Compound, Symmetry, System, Method, Remark, Average volume per atom [A^3/atom], experimental value
SnZnO2, Pm, at 2 GPa, LDA, -, 13.9, -
tetragonal Co2NiSi6, I4/mmm, +2% (001) biaxial strain, GFN1-xTB (tight binding), -, 14.2, -
Na4PtO4, I4/m, -, SevenNet-0 (machine-learned potential), -, 14.4, -
cubic InAlAs2, F-43m, -, PET-OMAD-S (machine-learned potential), -, 25.5, -
hexagonal HfNi6Ge3Si3, P-6m2, -1.5% (0001) biaxial strain, PBEsol, -, 12.3, -
cubic TiNb3Li4, Im-3m, -, PBEsol, -, 14.8, -
trigonal PbCd2Te3, P3m1, -, PET-OMat-S (machine-learned potential), -, 40.1, -
trigonal CdNbSb2, P3m1, -, PBE, -, 28.2, -
tetragonal HfSi2N4, I-42d, -, GFN1-xTB (tight binding), doubtful: it relaxed to a cell whose proportions differ from the given one's by over 8%, 11.6, -
rhombohedral AgNa3O2, R-3m, -, LDA, -, 18.7, AgNa3O2 (Ibam): volume = 14.68 Å³/atom (diffraction)
trigonal PbZnSSe, P3m1, [0001] axis strained uniaxially by -1.5%, rev-vdW-DF2, -, 24.1, -
cubic Lu4Se3S, Pm-3m, -, PET-OMat-S (machine-learned potential), -, 21.6, -
rhombohedral Ga2TeSe, R3m, -3.6% (0001) biaxial strain, LDA, -, 24.9, -
Ga4PAsSb2, P3m1, -, PET-MAD-S 1.6 (machine-learned potential), -, 25.1, -
4H-Ge, P63/mmc, +2% (0001) biaxial strain, PBEsol, -, 23.7, "unstrained Ge (Fd-3m): volume = 22.64 Å³/atom (298 K, diffraction)"
SrHfNi4Si4, C2/m, +1.5% biaxial strain in the (010) plane, MACE-MPA-0 (machine-learned potential), -, 15.3, -
trigonal InGaP2, P3m1, -, PET-OMat-S+D3(BJ) (machine-learned potential), -, 22.8, -
tetragonal InBi, P4/nmm, -, PBE+D3(BJ), -, 29.4, volume = 29.88 Å³/atom (diffraction)
trigonal PbHgI4, P3m1, -, PBEsol+D3, -, 36.5, -
Li4ZnCd3As4, P-43m, at 4 GPa, PBE+D3, -, 18.4, -
monoclinic BiSbSeTe2, P21/m, -, PET-OMAD-S+D3(BJ) (machine-learned potential), -, 28.9, -
tetragonal MoFeGa2Ge2, P-4m2, -, PET-OMat-S (machine-learned potential), -, 16.1, -
Mo, -, pressurized to 8 GPa, PBEsol, -, 14.9, Mo (Im-3m) at ambient pressure: volume = 15.57 Å³/atom (diffraction)
tetragonal TaVO5, P4/nmm, -, PBE, -, 13.5, TaVO5 (Pnma): volume = 16.19 Å³/atom (diffraction)